{"formula": "Cu2 Hf2 Zn1", "sg": "P4/mbm", "xc": "r2SCAN", "width of the hyperbolic region [eV]": 0.00, "mean imaginary part of the interband dielectric function from 800 to 2500 nm": 32}
{"formula": "Ba1 Nb2 O8 Zr1", "sg": "P3̄m1", "xc": "r2SCAN", "C11 [GPa]": 115, "C12 [GPa]": 69.8, "C13 [GPa]": 34.4, "C33 [GPa]": 93.4, "C44 [GPa]": 19.1, "C14 [GPa]": 4.4}
{"formula": "Al1 Fe1 Pt1 Ti1", "sg": "F4̄3m", "xc": "r2SCAN", "imaginary part of the dielectric constant due to interband transitions at 0.5 eV": 46, "imaginary part of the dielectric constant due to interband transitions at 0.75 eV": 31, "imaginary part of the dielectric constant due to interband transitions at 1 eV": 26, "imaginary part of the dielectric constant due to interband transitions at 1.25 eV": 19, "imaginary part of the dielectric constant due to interband transitions at 1.5 eV": 22, "imaginary part of the dielectric constant due to interband transitions at 2 eV": 19}
{"formula": "Ba1 I4 Sn1", "sg": "C2/m", "xc": "r2SCAN+rVV10", "atomic volume [Å^3/atom]": 46.0}
{"formula": "Ag1 Sc1 Ti1", "sg": "P4/nmm", "xc": "r2SCAN", "NN Ti–Ti separation [Å]": 2.75, "shortest Sc–Ag bond length [Å]": 2.90}
{"formula": "Cu1 La1 Mg1 Pd1", "sg": "R3m", "xc": "r2SCAN", "Vzz(Cu) [×10²¹ V/m²]": 5.05, "Cu-site field-gradient asymmetry parameter": 0.00, "absolute value of the nuclear quadrupole coupling constant of copper [MHz]": 26.9, "max. NQR freq. (Cu) [MHz]": 13.4}
{"formula": "Ir1 Nb2 Te6", "sg": "C2/m", "xc": "r2SCAN+rVV10", "density of states at the Fermi energy [per eV per atom]": 0.48}
{"formula": "C₁₂H₁₀Cl₂HgN₄", "sg": "P1̄", "xc": "r2SCAN+rVV10", "number of electrons in occupied 5d states per Hg atom": 9.9, "centre of gravity of the occupied Hg 5d states with respect to the top of the valence band [eV]": -5.22, "number of electrons in occupied 2p states per C atom": 2.8, "centre of gravity of the occupied C 2p states with respect to the top of the valence band [eV]": -4.68, "number of electrons in occupied 2p states per N atom": 3.2, "centre of gravity of the occupied N 2p states with respect to the top of the valence band [eV]": -4.36}
{"formula": "HgSO₄·3H₂O", "sg": "Cc", "xc": "r2SCAN", "r²SCAN bandgap excluding SOC [eV]": 3.20}
{"formula": "In1 Ru2 Y2", "sg": "Immm", "xc": "r2SCAN", "imaginary part of the dielectric constant due to interband transitions at 3 eV": 14, "imaginary part of the dielectric constant due to interband transitions at 5 eV": 6.1}
{"formula": "Ba3 O6 Sb2", "sg": "C2/m", "xc": "r2SCAN", "atomic volume [Å^3/atom]": 18.8, "experimental value": "Ba3 O6 Sb2 (P-1): volume = 20.26 Å³/atom (diffraction)"}
{"formula": "Cl6 Pb1 Tl1 V1", "sg": "P312", "xc": "r2SCAN+U+rVV10", "modulus of the V atomic spin moment with SO coupling [μB]": 1.76, "total spin magnetization with SOC [μB per formula unit]": 2.00}